Compound; Space group; Theory; Relative coherence contribution to the lattice thermal conductivity at 300 K (BTE, HSE06) [%]; Ratio of maximum to minimum directional lattice thermal conductivity at 300 K from the Boltzmann transport equation with HSE06; Smallest eigenvalue of the HSE06 κ_l tensor at 300 K [W m-1 K-1]; Average fractional linewidth Γ/ω at T = 300 K from the HSE06 phonon BTE [%]; Direction-averaged lattice thermal conductivity κ_lat at 300 K from the HSE06 phonon BTE [W m-1 K-1]; measured
Ag1 In5 Te8; P4̄2m; Boltzmann equation in the hybrid HSE06; 3.84; 1.93; 1.28; 1.54; 2.07; thermal conductivity 1.08 W/(m K) (polycrystal, 295 K, laser flash)